Calculated properties

| compound | space group | system | method | remark | result | experiment |
|---|---|---|---|---|---|---|
| Ni2SiO4 | Fd-3m | C substituting for O, 3.12% C | hybrid DFT (HSE06) | doubtful | calculated largest gap near EF 2.694 eV; calculated E_LUMO − E_HOMO 2.694 eV; net μ_spin per cell 30 μB; highest spin magnetic moment among all atomic sites 1.716 μB | - |
| Ba2ZnAl2 | Immm, #71 | - | hybrid DFT (HSE06) | - | calculated energy band gap 0.0 eV | - |
| Fe3Al | P63/mmc, #194 | - | PBEsol+DMFT | - | max. long-lived d moment (PM state) 1.551 μB; largest instantaneous d-shell magnetic moment 2.229 μB; quasiparticle mass enhancement 3.876 | - |
| Au2Cu3InSn6 | P-3m1 | neutral Cu vacancy (next to 2 Au and 6 Sn), 36-atom cell, from the pure elements | r2SCAN+SOC | doubtful: it includes the strain energy of another functional's geometry | formation energy 0.2 eV | - |
| Hf3Si2 | P4/mbm, #127 | substitutional zinc impurity at the silicon site (Zn_Si), 1 out of 12 | hybrid DFT (HSE06) | - | DOS near EF (about ±0.4 eV) 0.534 states/eV per atom | - |
| Mg2Zr2Zn | I4/mmm, #139 | - | DFT-PBEsol | - | elastic stiffness c33 86.85 GPa; elastic stiffness c44 60.17 GPa; Poisson's ratio (Voigt–Reuss–Hill average) 0.288; polycrystalline P-wave velocity 4.889 km s⁻¹; polycrystalline shear wave velocity 2.666 km s⁻¹; Debye characteristic temperature from elastic data 325.8 K | - |
| SnPt2Se6 | P-31m, #162 | - | rev-vdW-DF2 | without LO-TO splitting | maximum zone-center phonon frequency (no LO-TO splitting) 225 cm-1 | - |
| Li2PdI6 | P-31m, #162 | - | SCAN | doubtful: it includes the strain energy of another functional's geometry | ΔEf -0.9 eV per atom | - |
| (100) YMoN3 surface | Ama2, #40 | thickness t = 11.2 Å | r2SCAN+SOC | - | EA 2.9 eV | - |
| Mg2YAg | F-43m, #216 | neutral carbon interstitial (C_i), 32 atoms per supercell | r2SCAN+SOC | - | DOS near EF (about ±0.4 eV) 0.477 states/eV per atom | - |
| Mg2Zn3S3Te2 | R3m, #160 | neutral zinc interstitial (Zn_i), 30 atoms per supercell | DD-r2SCANH | - | calculated largest gap near EF 1.694 eV; calculated E_LUMO − E_HOMO 1.694 eV | - |
| Ti5Ga2Sn | Fmmm, #69 | neutral tin vacancy (V_Sn), supercell size: 32 atoms, reference: pure elements | BEEF-vdW | doubtful: it includes the strain energy of another functional's geometry | formation energy 2.8 eV | - |
| NpO2F2 | R-3m | sheet, 3 layers | HSE06+D3(BJ) | doubtful | electron effective mass m* 6.76 m_0 | - |
| HfNbSn2S8 | - | neutral tin vacancy (V_Sn) (site 2 of 2) in a sheet, supercell size: 36 atoms, reference: pure elements | hybrid DFT (HSE06) | doubtful: it includes the strain energy of another functional's geometry | formation energy 3.6 eV | - |
| Cd4SeSPo2 | I-4, #82 | - | HISS+SOC | - | electron effective mass m* 0.05 m_0 | - |
| Sn3Ge7Si6 | Cm, #8 | neutral silicon antisite on the germanium site (Si_Ge) (site 1 of 7), supercell size: 48 atoms, reference: pure elements | rev-vdW-DF2 | doubtful: it includes the strain energy of another functional's geometry | formation energy 0.0 eV | - |
| Sc7InN8 | P4/mmm, #123 | substitutional yttrium impurity at the scandium site (Y_Sc) (site 1 of 4), with 7.14% yttrium | DFT-PBEsol | - | calculated E_LUMO − E_HOMO 0.017 eV | - |
| (100) Co6Pd surface | I4/mmm, #139 | thickness t = 3.8 Å | PBEsol+DMFT | - | max. long-lived d moment (PM state) 1.615 μB; largest instantaneous d-shell magnetic moment 1.873 μB; quasiparticle mass enhancement 4.341 | - |
| Sr2PoS | P4/mmm, #123 | - | PET-MAD-S 1.6 (machine-learned potential) | - | bulk modulus K 40 GPa | - |
| Mn2Fe3Co2 | - | slab model of the (110) surface, ca. 11 Å thick, in the ordered crystal's own setting, outermost Co sites occupied by Pd | DFT-PBEsol | - | net magnetic moment μ 1.7 μB per atom | - |
| HgZn3O4 | Pmn21, #31 | substitutional nitrogen impurity at the oxygen site (N_O) (site 2 of 3), 1 out of 16 | DFT-PBEsol | - | substitution energy 4.1 eV | - |
| Rb2HgO2 | I4/mmm, #139 | - | DFT (r2SCAN) | - | atomic volume 24 Å³ per atom | volume = 24.20 Å³/atom (diffraction) |
| Sc5Ag4In | P4/mmm, #123 | - | PET-OMAD-S (machine-learned potential) | - | atomic volume 20 Å³ per atom | - |
| (110) Zr2MnRh surface | P4/mmm, #123 | thickness t = 6.8 Å | DFT-PBEsol | - | γ_surf 2.2 J/m^2 | - |